Compound; Space group; System; Method; Theoretical direct band gap [eV]; experiment
InGaS2; #186; -; PBE0@PBE; 2.483; -
TiZrO4; #115; at the lattice parameters of HfZrO4; WC; 2.234; unstrained TiZrO4 (alloy, Pbcn): band gap = 3.65 eV (diffuse reflectance at room temperature)
InSi2TaO8; #119; at the lattice parameters of BiSi2TaO8; HSE06@PBE; 5.164; -
gallium monoarsenide (GaAs); #186; at the lattice parameters of GaP; WC; 1.065; unstrained GaAs (zincblende, F-43m): band gap = 1.4 eV